Within r²SCAN, against HSE06's band edges, a chromium-on-aluminum substitution (CrAl) in AlN is found to have a defect's donor level, below the conduction-band bottom of 2.70 eV, a defect's acceptor level, above the valence-band top of 3.94 eV and a defect's deepest level, from the nearer band edge of 2.70 eV.
Within HSE06, orthorhombic Al2GeO5 (No. 63) is found to have a volume of 9.8 Å³ per atom.
Within r²SCAN, Sr3Zr2O7 (Cmc21) is found to have a shear modulus of 67 GPa and a Young's modulus of 173 GPa.
trigonal HfTi2N3 (No. 164) was studied in r²SCAN, where its volume equals 10.3 Å³ per atom.
Within r²SCAN, α-Ti3O5 is found to have a volume of 11.5 Å³ per atom. In experiments on it, the volume is 10.77 Å³/atom (diffraction).
takedaite (Ca3(BO3)2) was studied in r²SCAN, under hydrostatic pressure, where its bulk modulus under hydrostatic pressure equals 86 GPa.
Within r²SCAN+U, monoclinic Lu2MnTiO6 (No. 14) is found to have a net moment of 0.00 μB per atom.
Within r²SCAN+rVV10, cubic Sc4Bi3 (No. 220) is found to have a density of 7.68 g/cm³, an energy above competing phases of 16 meV/atom, a cohesive energy of 4.27 eV/atom and a states at Fermi level of 0.33 per eV per atom.
Within r²SCAN, tetragonal RhIr4(110) (No. 87) is found to have a surface energy of 3.07 J/m².
Rb2BaNb2O7 (I4/mmm) was studied in r²SCAN, where its net moment equals 0.00 μB per atom.
Within r²SCAN+rVV10, rhombohedral CsCl2F (No. 160) is found to have an energy of formation of -1.60 eV per atom.
orthorhombic BaZn(CN2)2 (No. 61) was studied in r²SCAN, where its bulk modulus equals 48 GPa.
tetragonal Mg11Cd4ZnTe16(110) (No. 121) was studied in r²SCAN, where its surface energy equals 0.34 J/m².
Within PBEsol, trigonal YHf2N3 (No. 164) is found to have a shear modulus of 170 GPa and a Young's modulus of 413 GPa.
tetragonal Ca2MnGe2O7(111) (No. 113) was studied in r²SCAN (remark: may be polar), where its surface energy equals 0.85 J/m².
rhombohedral NdThCo4 (No. 160) was studied in r²SCAN, where its density equals 10.39 g/cm³, its energy above competing phases equals 92 meV/atom and its states at Fermi level equals 0.52 per eV per atom.
monoclinic Pb2MgUO6 (No. 14) was studied in r²SCAN, where its bulk modulus equals 85 GPa.
Within the study of a defect (r²SCAN, against HSE06's band edges), a nickel interstitial defect (Ni_{i}) in monoclinic Cu2CdGeSeS3 (No. 8) is found to have a defect's formation energy in mid-gap, under the growth that favours it of 2.05 eV and an interstitial's formation energy in mid-gap, from its element of 1.41 eV.
Within r²SCAN+U, orthorhombic Cr5O12 (No. 60) is found to have a largest atomic moment of 2.33 μB, a magnetisation of 0.00 T and a lead of parallel spins over the best other order of -12 meV per magnetic atom.
Within r²SCAN+rVV10, Cu2ScTe3 (C2/m) is found to have a density of 6.24 g/cm³, an energy above competing phases of 9 meV/atom, a cohesive energy of 3.97 eV/atom and a states at Fermi level of 0.38 per eV per atom.
Within r²SCAN+rVV10, orthorhombic Ba3ZnGe2 (No. 62) is found to have a volume of 33.4 Å³ per atom.
Within r²SCAN+D4, monoclinic As2Se6S (No. 12) is found to have a density of 5.35 g/cm³, an energy above competing phases of 212 meV/atom and a states at Fermi level of 0.35 per eV per atom.
Within r²SCAN, orthorhombic La2HfSe5 (No. 62) is found to have a net moment of 0.00 μB per atom.
Within r²SCAN, BaIn2F8 (C2/m) is found to have a volume of 12.9 Å³ per atom.